Computed values

1. HfWCN in R3m, at 15 GPa: DFT-PBE volume 10.7 Å³/atom
2. enargite (Cu3AsS4), -1.6% (001) biaxial strain: DFT-r2SCAN volume 17.7 Å³/atom; vs lab value: unstrained Cu3AsS4 (Pmn21): volume = 18.27 Å³/atom (diffraction)
3. AlBN2 in P3m1: MACE-MPA-0 (machine-learned potential) volume 8.2 Å³/atom
4. BiIn2F in P4/nmm, #129, -2.4% (001) biaxial strain: PBE+D3(BJ) volume 24.5 Å³/atom
5. CaSrF4 in R-3m, #166: PET-OMAD-S (machine-learned potential) volume 14.6 Å³/atom
6. In5BN6 in Cm, #8: DFT-PBE volume 13.9 Å³/atom
7. Mo3WO8 in P2/m, #10: DFT-r2SCAN volume 11.0 Å³/atom
8. Ti2Si3C5 in R3m, #160: DFT-PBEsol volume 11.3 Å³/atom
9. LiNaClBr in R3m, #160, under 1.5 GPa pressure: LAK volume 20.4 Å³/atom
10. GaAlP2 in R3m, at 3 GPa: PET-OMat-S (machine-learned potential) volume 20.1 Å³/atom
11. Ni4PtFe3 in P4/mmm, #123: EAM (force field) volume 11.3 Å³/atom
12. W2GeSi3 in Amm2, +1.5% biaxial strain in the (100) plane: DFT-PBE volume 14.4 Å³/atom
13. SnZrPb2O6 in R3m, #160, under 7.5 GPa pressure: DFT (LDA) volume 13.2 Å³/atom
14. Fe2CuSr3O6 in P4/mmm, #123, +0.8% (001) biaxial strain: PET-OMat-S (machine-learned potential) volume 14.2 Å³/atom
15. AlGaIn2N4 in I-4, #82: DFT-PBEsol volume 13.0 Å³/atom
16. Ti2CN in R-3m: vdW-DF2 volume 10.5 Å³/atom
17. Ru2Ni3Zn in P4/mmm: DFT-PBEsol volume 11.8 Å³/atom
18. PbRuO4 in P-421m, -3% biaxial strain in the (100) plane: DFT-PBEsol volume 12.1 Å³/atom
19. Ti2ZrBa3O9 in Cmm2, #35, +1.6% (100) biaxial strain: PET-OMat-S (machine-learned potential) volume 14.4 Å³/atom
20. Y2LuLaO6 in Pm, #6, under uniaxial strain of -2% in the [010] direction: DFT-r2SCAN volume 14.1 Å³/atom
21. AlGa3N2AsP in Cm, #8, -0.75% (010) biaxial strain: PET-OMat-S (machine-learned potential) volume 16.1 Å³/atom
22. PtNiGeSi in Pm, at 15 GPa: optB88-vdW volume 13.6 Å³/atom
23. α-AlF3 in R-3c, at 8 GPa: DFT-PBE volume 9.9 Å³/atom; vs lab value: AlF3 (R-3c) at ambient pressure: volume = 10.90 Å³/atom (diffraction)
24. In4TeSeS2 in P3m1, #156: PBE+D3(BJ) volume 28.7 Å³/atom